DFT results

Cu1 Nb2 Se6 in No. 12
functional: r²SCAN+D3(BJ)
energy of formation: -0.7 eV/atom

Ag1 Al1 Cd2 S4 in No. 121
functional: GGA-PBEsol
volume: 23 Å³/atom

In1 K1 S2 in No. 33
functional: MACE-MPA-0 (machine-learned potential)
volume: 30 Å³/atom
lab value: In1 K1 S2 (C2/c): volume = 27.91 Å³/atom (diffraction)

Hf3Zr4N7 in R3, Se substituting for N (site 2 of 3), 1 in 14
functional: r²SCAN
remark: doubtful
substitution energy: 4.4 eV

Au4 In1 Sb2 Sn1 in No. 69
functional: GGA-PBEsol
volume: 23 Å³/atom

K4LiCuAsSb in Cm
functional: GGA-PBEsol
remark: doubtful
static permittivity: 12

Ni1 P1 Se3 in No. 148
functional: HSE06+D3
remark: not the ground state
net moment: 0.4 μB/atom

Al2 Mg2 S5 in No. 12
functional: MACE-MPA-0+D3(BJ) (machine-learned potential)
volume: 20 Å³/atom

I3 Y1, sheet
functional: GGA-PBEsol
ionization energy: 6.5 eV

Al3 Ir1 Mg2 in No. 166, silver substituting for iridium, on 1 of 8 sublattice sites
functional: GGA-PBEsol
density of states within about 0.4 eV of the Fermi level: 0.371 states/eV per atom

C1 Hf2 Rh6 in No. 225
functional: HSE
remark: doubtful: it includes the strain energy of another functional's geometry
energy of formation: -0.9 eV/atom

Ag1 Ba1 Ga3 in No. 107
functional: SCAN+rVV10
density of states within about 0.4 eV of the Fermi level: 0.417 states/eV per atom

N1 V3 Zn2(001) in No. 213, 9.7 Å thick
functional: HSE
work function: 4.0 eV

Cu2 Ni1 Sr1(11-20) in No. 166, 4.1 Å thick
functional: HSE
theoretical band gap: 0.0 eV

Cu2 Yb1 in No. 194, neutral copper on the ytterbium site, ytterbium-rich, 36 atoms/cell
functional: PET-OMat-S (machine-learned potential)
defect formation energy: 1.0 eV

Bi3 K4 S4 Sb1 Se4 in No. 8
functional: GGA-PBEsol
energy of formation: -0.8 eV/atom

Br4 I2 Pb2 Sr1 in No. 6
functional: r²SCAN+rVV10
mean electron mass: 0.48 m_e

ilmenite-type ZnTiO3, gallium substituting for zinc, on 1 of 8 sublattice sites
functional: vdW-DF2
net spin moment of the cell: 0.998 μB
largest spin moment on one atom: 0.120 μB

Cl5 Cs2 Ni1 in No. 107
functional: GGA-PBEsol
hole mass (harmonic mean over directions): 1.882 m_e
shear modulus (Hill average): 5.92 GPa
Young's modulus (Hill average): 15.17 GPa
elastic constant C11: 17.50 GPa
elastic constant C12: 6.86 GPa
elastic constant C13: 9.22 GPa

Mg1 Pb2 S1 Se2(010) in No. 44, 8.8 Å thick
functional: DFT-LDA
electron affinity: 3.9 eV

Cd5 Te6 Zn1 in No. 6
functional: HSE
theoretical widest gap near the Fermi level: 1.551 eV
theoretical gap between filled and empty levels: 1.551 eV

Ca1 La2 Mg5 in No. 139
functional: GGA-PBEsol
density of states within about 0.2 eV of the Fermi level: 0.800 states/eV per atom
shear modulus (Hill average): 16.40 GPa
Young's modulus (Hill average): 42.05 GPa
elastic constant C11: 57.81 GPa
elastic constant C12: 8.32 GPa
elastic constant C13: 29.42 GPa

Ca1 Cu1 Ge2 Pt1(100) in No. 119, 6.3 Å thick
functional: r²SCAN
remark: doubtful
density of states within about 0.2 eV of the Fermi level: 0.597 states/eV per atom

W, substitutional lanthanum atom, on 1 of 32 sublattice sites
functional: r²SCAN+D3(BJ)-ATM+SOC
substitution energy: 4.6 eV

Y2Pt2Bi in P4/mbm, (100) surface, 15.8 Å film
functional: BEEF-vdW
work function: 3.6 eV

O2 Si1 in No. 182, iron substituting for silicon, on 1 of 12 sublattice sites
functional: HSE
theoretical gap between filled and empty levels: 1.161 eV
net spin moment of the cell: 4 μB
largest spin moment on one atom: 3.608 μB

PrCd2, (10-10) film, about 9 Å thick
functional: r²SCAN
work function: 4.2 eV

Br1 O2 Sr1 Tl1(010) in No. 11, 8.7 Å thick
functional: WC
ionization energy: 5.4 eV

Ag3 Ba2 Ga1 In4 in No. 21, magnesium substituting for indium (site 3 of 3), on 1 of 12 sublattice sites
functional: r²SCAN
density of states within about 0.4 eV of the Fermi level: 0.512 states/eV per atom

Au1 Cu2 Rh1(110) in No. 123, 7.8 Å thick
functional: r²SCAN
density of states within about 0.2 eV of the Fermi level: 1.151 states/eV per atom

Au1 Mg1 Sc1 in No. 189
functional: HISS
density of states within about 0.4 eV of the Fermi level: 0.624 states/eV per atom

Co2 Cu4 Ni1 Pt1(11-20) in No. 156, 6.4 Å thick
functional: HSE
remark: doubtful: it includes the strain energy of another functional's geometry
surface energy: 1.6 J/m2